DFT results

Pb4GeSi7 (space group P3m1, no. 156), same cell size and shape as Sn4GeSi7 by r2SCAN meta-GGA → near-Fermi-level density of states (DOS, window half-width ≈ 0.4 eV) 0.239 states/eV per atom
CrIr2 (space group I4/mmm) by GGA-PBEsol → near-Fermi-level density of states (DOS, window half-width ≈ 0.4 eV) 0.958 states/eV per atom
YbNi2As2 (space group I4/mmm), +2% biaxial strain in the (100) plane by GGA-PBEsol (remark: doubtful: the average over energy may be far from the value at the Fermi level itself, and can even change the other way) → near-Fermi-level density of states (DOS, window half-width ≈ 0.2 eV) 0.992 states/eV per atom
Rb3NiO2 (space group P42/mnm) by r2SCAN meta-GGA → volume per atom 24 A^3/atom
Pd6Cu (space group C2/m, no. 12) by HSE06 hybrid DFT → E_f -0.1 eV per atom
In2SeS (space group P-6m2, no. 187), +2% biaxial strain parallel to (0001), zero out-of-plane strain by B3LYP → calculated bandgap 1.3 eV
Ta2Ag9Ni (space group I4/mmm, no. 139), ordered I4/mmm structure with 67% unlike-atom pairs by GGA-PBEsol → total magnetic moment per atom 0.2 μB/atom
MgAl2SnO6 (space group P-3m1, no. 164) by PBEsol+D3 → volume per atom 11 A^3/atom
AuSnSb (space group F-43m, no. 216) by AM05 (remark: doubtful) → near-Fermi-level density of states (DOS, window half-width ≈ 0.2 eV) 0.359 states/eV per atom
Ti2Co8NiGa (space group P3m1, no. 156) by MACE-MPA-0 (machine-learned potential) → lowest optical phonon frequency at Γ (imaginary shown as negative) 45.05 cm^-1
TaW3S8 (space group Imm2), at 3 GPa by SCAN+rVV10 → volume per atom 17 A^3/atom
La3B2C2N2 (space group C2/m, no. 12), (100) biaxial strain, ε = +0.5% by r2SCAN meta-GGA → volume per atom 16 A^3/atom
Pb2Cd2SnS5 (space group I4mm, no. 107), (110) biaxial strain, ε = -1% by HSE06 hybrid DFT → calculated bandgap 0.6 eV
AuRhO2 (space group P63/mmc, no. 194) by SevenNet-0 (machine-learned potential) → bulk modulus B_0 159 GPa
MAX-phase Mo2GaC, uniaxial strain ∥ [0001]: -2.4% by GGA-PBEsol → volume per atom 13 A^3/atom
Ta4CoNi3Si4 (space group Pmm2) by HISS → calculated bandgap 0.0 eV
Pb2TiSnO6 (space group Pmm2, no. 25) by LDA+U → volume per atom 13 A^3/atom
Rh2Ga2Sn (space group P-3m1, no. 164) by r2SCAN+SOC → near-Fermi-level density of states (DOS, window half-width ≈ 0.2 eV) 0.474 states/eV per atom
LaBiO2 (space group R-3m, no. 166) by r2SCAN meta-GGA → volume per atom 21 A^3/atom
IrMn7 (space group Fm-3m, no. 225) by r2SCAN meta-GGA (remark: doubtful) → volume per atom 15 A^3/atom
rhombohedral BiFeO3 by HSE06 hybrid DFT → electron effective mass 2.06 m0
MgAg2SiTeSe3 (space group Cc, no. 9) by LAK → calculated bandgap 0.0 eV
Ti5Cu3 (space group P4/mmm, no. 123) by HSE06 hybrid DFT → near-Fermi-level density of states (DOS, window half-width ≈ 0.2 eV) 0.524 states/eV per atom
SrTiF6 (space group R-3m, no. 166), same cell size and shape as SrCrF6 by GGA-PBEsol → second-order elastic constant C33 165.9 GPa, second-order elastic constant C44 23.43 GPa, VRH Poisson's ratio 0.356, aggregate compressional wave velocity V_P 5.122 km s⁻¹, transverse elastic wave velocity in the polycrystal 2.420 km s⁻¹, Debye characteristic temperature from elastic data 350.2 K
ZnSn2O5 (space group C2/c, no. 15), same cell size and shape as ZnGe2O5 by GAM → calculated minimum direct band gap 1.983 eV
UPS (space group P4/nmm, no. 129) by HSE06 hybrid DFT → total magnetic moment per atom 0.9 μB/atom [expt.: saturation moment per atom = 0.3467 μB (5 K, spontaneous moment from easy-axis magnetisation)]
NaNCO (space group R3m, no. 160), +2.4% biaxial strain parallel to (0001), zero out-of-plane strain by DFT-LDA → calculated bandgap 4.3 eV
C12H12O4 (space group C2/m, no. 12), at 4.5 GPa by HSE06+D3 → cell parameter a 11.95 Å, lattice parameter b 5.832 Å, cell parameter along the c axis 5.902 Å, crystallographic density D_x 1.779 g/cm3, mean nearest-neighbour (NN) spacing 1.145 Å
SiP (space group C2/m, no. 12) by HSE06+D3(BJ) → calculated bandgap 1.6 eV [expt.: SiP (Cmc21): band gap = 1.71 eV]
WPt3 (space group R-3m, no. 166) by GGA-PBEsol → near-Fermi-level density of states (DOS, window half-width ≈ 0.2 eV) 0.782 states/eV per atom, polycrystalline shear modulus in the Voigt-Reuss-Hill approximation 83.08 GPa, Young's modulus E in the Hill approximation 227.7 GPa, second-order elastic constant C11 422.0 GPa, second-order elastic constant C12 288.1 GPa, second-order elastic constant C13 176.1 GPa
Sn4TeS7 (space group P3m1), +3% biaxial strain in the (0001) plane by rVV10 → volume per atom 26 A^3/atom
Ca2ZrO4 (space group I4/mmm, no. 139) by r2SCAN meta-GGA → E_f -3.4 eV per atom